Crystal	Symmetry	System	Theory	Remark	Result	observed
CdAs	Pbca	-0.8% biaxial strain in the (001) plane	PET-OMAD-S (machine-learned potential)	-	strain energy per atom 0.895 meV per atom; half-trace of the in-plane stress tensor (compression negative) -0.776 GPa	-
La2FeAlO6	P4/mmm	at 20 GPa	PBE	-	cell parameter a 3.718 Å; c 7.479 Å; density 7.335 g/cm^3; ⟨dNN⟩ 2.008 Å; minimum first-shell distance around La 2.629 Å; largest La–ligand distance in the first coordination shell 2.641 Å	-
MgZnO2	R-3m	-	PBEsol	-	volume per atom 9.5 Å³ per atom	-
In2Cu	Fm-3m	-	AM05	without LO-TO splitting	top zone-centre optical mode 169 cm^-1	-
Ti2ZrN3	I4/mmm	-1.5% uniaxial strain along [100]	MS2	-	average DOS within approximately ±0.2 eV of the Fermi level 0.364 states/eV per atom	-
β-Ga2O3	C2/m	-1% biaxial strain in the (100) plane	PBEsol	-	volume per atom 10.5 Å³ per atom	unstrained Ga2O3 (C2/m): volume 10.44 Å³/atom (273 K, diffraction)
Zn2CdMg3O6	Cm	-	MACE-MPA-0 (machine-learned potential)	-	heat of formation -2.08 eV/atom	-
Sc2O2Se	I4/mmm	at 5 GPa	PBE	-	electron effective mass m* 3.31 m_e	-
ZnMgGeO4	I212121	-	MACE-MPA-0 (machine-learned potential)	without LO-TO splitting	top zone-centre optical mode 712 cm^-1	-
Al2Nb3Ti3C4	P-3m1	+2% biaxial strain in the (0001) plane	r2SCAN	-	cell parameter a 3.159 Å; c 18.69 Å; density 5.390 g/cm^3; ⟨dNN⟩ 2.284 Å; minimum first-shell distance around Al 2.890 Å; largest Al–ligand distance in the first coordination shell 3.159 Å	-
BiAu2	P63/mmc	-	PET-OMAD-S (machine-learned potential)	-	volume per atom 20.9 Å³ per atom	BiAu2 (Fd-3m): volume 20.87 Å³/atom (diffraction)
TaLuO4	P-4m2	at 10 GPa	HSE06@PBE	-	calculated smallest valence-to-conduction band gap at the same k-point 5.162 eV	-
Ni7Ba2F18	P-1	-	r2SCAN	-	net magnetization 0.07 μB per atom	-
B1 LaSe	-	-	PBEsol	-	volume per atom 27.8 Å³ per atom	volume 27.60 Å³/atom (diffraction)
AlCuPBr	-	free-standing 2D crystal, -0.5% biaxial strain in its plane	PBE	doubtful	average DOS within approximately ±0.2 eV of the Fermi level 0.508 states/eV per atom	-
Pb2Hg3S5	I-4m2	-1% biaxial strain in the (001) plane	PET-OMat-S (machine-learned potential)	-	volume per atom 30.3 Å³ per atom	-